Within r2SCAN+rVV10, WOBr3 (space group P-1) is found to have a volume of 25 Å³/atom.
chalcopyrite magnesium silicon nitride (space group I-42d, No. 122) was studied in r2SCAN, where its volume equals 11 Å³/atom.
ZnC2 (zinc acetylide) (space group P-3m1, No. 164) was studied in LDA, where its volume equals 10 Å³/atom.
Within PBEsol, SrHg2Ga2 (space group I4/mmm) is found to have a volume of 23 Å³/atom.
Within r2SCAN+rVV10, Cl6 Mg1 Te1 (space group R3, No. 146) is found to have a volume of 26 Å³/atom.
Within r2SCAN+rVV10, AlO(OH) (aluminum oxyhydroxide) (space group Cmc21, No. 36) is found to have a volume of 8 Å³/atom. As measured, it has a volume of 8.16 Å³/atom (diffraction).
Li4BaZn4 (space group P-3m1) was studied in PBEsol, where its volume equals 20 Å³/atom.
Within r2SCAN, Cu1 Ti2 (space group I4/mmm, No. 139) is found to have a volume of 15 Å³/atom.